1. monoclinic LiLu2NbO6 (space group #14), -1.6% (010) biaxial strain: PBEsol atomic volume 11.2 Å³/atom
2. beta-V2O5 (space group P21/m), +2% uniaxial strain along [010]: rev-vdW-DF2 atomic volume 11.5 Å³/atom [observed: unstrained V2O5 (Pmmn): volume 12.80 Å³/atom (292 K, diffraction)]
3. In3N2Sb (space group P31m), +1% uniaxial strain along [0001]: PBEsol atomic volume 20.7 Å³/atom
4. hexagonal CdZnSSe (space group #186), +2% (10-10) biaxial strain: PBEsol atomic volume 23.9 Å³/atom
5. rhombohedral lithium niobate (space group #161): r²SCAN atomic volume 10.6 Å³/atom [observed: volume 10.55 Å³/atom (diffraction)]
6. GeSn3TeSe3 (space group Immm): PET-OMAD-S (machine-learned potential) atomic volume 26.2 Å³/atom
7. TiMoCN (space group R3m), at 6 GPa: PET-MAD-S 1.6 (machine-learned potential) atomic volume 9.8 Å³/atom
8. B-tantalum pentoxide: CHGNet 0.3.0 (machine-learned potential) atomic volume 12.5 Å³/atom [observed: Ta2O5 (Pmmm): volume 12.73 Å³/atom (diffraction)]